DFT results

r²SCAN predicts that beta-BBO (BaB2O4) (uniaxially strained by -2% along [0001]) has a static dielectric constant ε0 of 7.5. In the lab, unstrained BaB2O4 (β, R3c) shows a static permittivity of 6.7 (single crystal, in the basal plane, unclamped).
MACE-MPA-0 (machine-learned potential) predicts that VNi5 (#12) has an average volume per atom of 11.2 A^3/atom.
HSE06+D3 gives C10H4Cl2N2S (P-1) a unit cell dimension a of 6.987 angstrom, a b lattice parameter of 8.700 angstrom, a c of 9.482 angstrom, a calculated density of 1.695 g cm⁻³, a mean nearest-neighbor separation of 1.282 angstrom and a shortest H–X distance (X in the first shell) of 1.082 angstrom. In the lab, it shows a = 6.888, b = 8.696, c = 9.612 Å (single crystal, 299 K, single-crystal diffraction, on the paper's own axes).
MS-B86bl gives Mo2Cr3 (I4/mmm) a DOS near EF (about ±0.2 eV) of 0.697 states/eV per atom.
r²SCAN+D3(BJ) gives C30H18 (#15) (at a pressure of 6 GPa) an effective mass of electrons of 0.76 m_e.
HSE06+D3(BJ) gives TiSe2 (R-3m) (+2.4% biaxial strain in the (0001) plane, other dimensions held) (remark: doubtful) a calculated bandgap energy of 0.28 eV. In experiments on unstrained TiSe2 (1T, normal (undistorted) phase, P-3m1), the band gap is 0.08 eV (single crystal, ARPES).
WC predicts that Nb2VMn3 (P63/mmc) (spins parallel) (remark: doubtful) has an average volume per atom of 13.4 A^3/atom.
r²SCAN gives Ba2TiOS3 (#71) (lattice parameters set to Ba2HfOS3 values) an incompressibility of 50 GPa.
r²SCAN+D3(BJ) gives Nb3S5Se (#156) (lattice parameters set to Re3S5Se values) a calculated bandgap energy of 0.00 eV.
r²SCAN predicts that Cd2PtSn (#36) has an average volume per atom of 21.0 A^3/atom.
revTPSS predicts that ZrVSi2O7 (#5) (magnetic ordering: ferromagnetic) has a highest spin magnetic moment among all atomic sites of 2.569 Bohr magnetons.
r²SCAN+rVV10 gives FeC4O4 (#72) (ε = +2% along [100], all other strain components zero) a mean nearest-neighbor separation of 1.223 angstrom, a shortest O–X distance (X in the first shell) of 1.151 angstrom and a maximum first-shell bond length around oxygen of 1.152 angstrom.
B1WC gives MgZn3SeTe3 (#160) (lattice parameters set to MgCd3SeTe3 values) a calculated minimum direct band gap of 1.637 eV.
r²SCAN+D3(BJ) gives V2TiReS8 (#6) a calculated density of 4.668 g cm⁻³, a mean nearest-neighbor separation of 2.352 angstrom, a unit cell dimension a of 6.344 angstrom, a b lattice parameter of 12.06 angstrom, a c of 6.356 angstrom and a ∠(a, c) of the conventional cell of 119.9 °.
GGA-PBEsol predicts that TaAlN (P4/nmm) (remark: without LO-TO splitting) has an ω_max(Γ) of 633 cm^-1.
r²SCAN+rVV10 gives Pd8Li (#139) (lattice parameters set to Pd8Cu values) a DOS near EF (about ±0.2 eV) of 1.194 states/eV per atom.
GGA-PBEsol predicts that PbSnMgTe3 (C2/m) (C2 order with 57% unlike pairs) (remark: doubtful: a label or description may not fit the structure that was computed) has an absorption edge at α = 10 μm⁻¹ of 1.110 eV, a R at 589 nm of 60.22 %, an index of refraction at 589 nm of 5.652, an imaginary refractive index (589 nm) of 3.547, an index of refraction at 193 nm of 1.163 and an imaginary refractive index (193 nm) of 2.251.
PBEsol+DMFT predicts that NiSbSe4 (#12) (at a pressure of 1 GPa) has a largest screened d-shell local moment in the paramagnetic phase of 0.209 Bohr magnetons, an instantaneous d-shell moment (maximum over sites) of 1.103 Bohr magnetons and a mass enhancement m*/m of 1.180.
PET-OMat-S (machine-learned potential) predicts that SrCaNI (P-3m1) (remark: without LO-TO splitting) has an ω_max(Γ) of 418 cm^-1.
GGA-PBEsol predicts that SbTeSe3 (#11) (at a pressure of 6 GPa) has a R at 589 nm of 63.02 %, an index of refraction at 589 nm of 4.406, an imaginary refractive index (589 nm) of 4.294, an index of refraction at 193 nm of 1.114 and an imaginary refractive index (193 nm) of 1.896.
r²SCAN gives RuSi (#59) an E_form of -0.48 eV/atom. In experiments on RuSi (phase not stated), the formation enthalpy is -84.5 kJ/mol (298 K).
HLE16 predicts that ZrTi2Pt3Si3 (#156) (+2% biaxial strain parallel to (0001)) has a hole conductivity effective mass (directional harmonic mean) of 0.723 m_e.
GGA-PBEsol predicts that PdNi3Au3In3 (#156) (-2.4% biaxial strain parallel to (0001)) has an average volume per atom of 16.4 A^3/atom.
MACE-MPA-0 (machine-learned potential) gives CrWMo2C2N2 (#164) an average volume per atom of 9.7 A^3/atom.